Simulation summary

[DFT-HSE06] CuB9N9I [P3]: computed minimum direct energy gap = 3.14 eV
[r2SCAN+rVV10] Ca3Na2Sb4 [P-1]: volume = 29.6 A^3/atom
[DFT-r2SCAN] Be2SrSb2 [P-3m1]: density ρ = 4.87 g/cm^3, decomposition energy (negative if stable) = 79 meV/atom, E_coh = 3.30 eV atom⁻¹
[DFT-r2SCAN] Mg7Pd [C2/m]: density ρ = 2.85 g/cm^3, decomposition energy (negative if stable) = 56 meV/atom, E_coh = 2.17 eV atom⁻¹, density of states at the Fermi level = 0.26 per eV per atom
[r2SCAN+rVV10] H7O17K3S4 [P1]: volume = 12.1 A^3/atom
[DFT-r2SCAN] VZnAgO4 [Pc]: computed minimum direct energy gap = 2.67 eV
[DFT-r2SCAN] BeScSi [P63/mmc]: density ρ = 3.02 g/cm^3, E_coh = 4.80 eV atom⁻¹, density of states at the Fermi level = 0.42 per eV per atom
[the RPA on formation and cohesion (on PBEsol's orbitals)] Sn2Li5 [R-3m] (remark: from white Sn): ΔEf^RPA = -0.44 eV atom⁻¹; vs observed: formation enthalpy = -282 kJ/mol (δ)
[r2SCAN+U] CrFe2TlO6 [R3]: E_form = -1.62 eV atom⁻¹
[r2SCAN+rVV10] BeNi2NaAs [I4/mmm]: computed Eg = 0.00 eV
[r2SCAN+rVV10] TaAuTl2Te4 [I-42m]: density ρ = 8.67 g/cm^3, decomposition energy (negative if stable) = 38 meV/atom, E_coh = 3.63 eV atom⁻¹
[r2SCAN+U] Ti3Tl4F13 [C2]: volume = 17.0 A^3/atom
[PET-OMat, harmonic (on a structure that the potential relaxed and DFT didn't)] CeRu3Si2 [P6/mmm]: MLIP-predicted lowest ω_opt(Γ) (< 0 if imaginary) = 34 1/cm, highest Γ-point phonon frequency without LO-TO splitting (machine-learning potential) = 429 1/cm, lowest vibrational wavenumber among modes that double the unit cell (machine-learned force field, negative when imaginary) = -80 1/cm, largest imaginary phonon frequency from a machine-learning potential (given as negative, 0 if none) = -80 1/cm, highest phonon wavenumber calculated with a machine-learning force field = 453 1/cm
[r2SCAN+rVV10] PdNbCu3S4 [I222]: E_form = -0.55 eV atom⁻¹
[r2SCAN+rVV10] Nb6TaC [Cm]: E_form = -0.19 eV atom⁻¹
[DFT-PBE] Pt3Sr7 [P63mc]: computed Eg = 0.00 eV
[r2SCAN+rVV10] NaInS2 [P2]: E_form = -1.08 eV atom⁻¹
[DFT-HSE06] manganese(III) fluoride [C2/c]: volume = 13.6 A^3/atom; vs observed: volume = 12.55 Å³/atom (diffraction)
[DFT-PBE] Be4MgCN2 [R-3m]: magnetization M = 0.00 Bohr magnetons per atom
[DFT-r2SCAN] Ni3AuAs2Se2 [P-3m1]: volume = 16.1 A^3/atom
[r2SCAN+D4] Se2Br3Cl [R3]: E_form = -0.04 eV atom⁻¹
[r2SCAN+U] NiKF2 [P4/mmm]: volume = 14.8 A^3/atom
[r2SCAN+U] sodium hexafluoronickelate(III) [P-1]: magnetization M = 0.10 Bohr magnetons per atom
[DFT-HSE06] Zn2Mg4Sr3N6 [P-3m1]: computed Eg = 2.25 eV
[DFT-HSE06] RbAlTiO4 [Imm2]: computed minimum direct energy gap = 5.53 eV
[DFT-r2SCAN] V2CuAg2BaO8 [P-1] (remark: the magnetic order is undecided): maximum local magnetic moment = 0.68 μB, spontaneous magnetization = 0.00 T, energy of the lowest non-ferromagnetic order relative to the ferromagnetic state = 0.0 meV per magnetic atom
[r2SCAN+rVV10] Al3CuTe5 [C2221]: E_form = -0.46 eV atom⁻¹
[r2SCAN+D4] PBrCl4 [P-43m]: E_form = -0.70 eV atom⁻¹
[DFT-HSE06] Hf4Lu2O11 [Cm]: E_form = -3.66 eV atom⁻¹
[DFT-HSE06] Cs2Hg3Te4 [Pbcn]: computed minimum direct energy gap = 1.87 eV
[DFT-r2SCAN] ZnCu [Cmmm]: modulus of rigidity = 41 GPa, E = 113 GPa; vs observed: ZnCu (Pm-3m): shear modulus = 36.9 GPa (298 K, Hill average of single-crystal elastic constants, ultrasonic); ZnCu (bcc): Young's modulus = 98.067 GPa (polycrystal)
[DFT-PBEsol] rubidium aluminum molybdate [C2/m]: computed minimum direct energy gap = 3.27 eV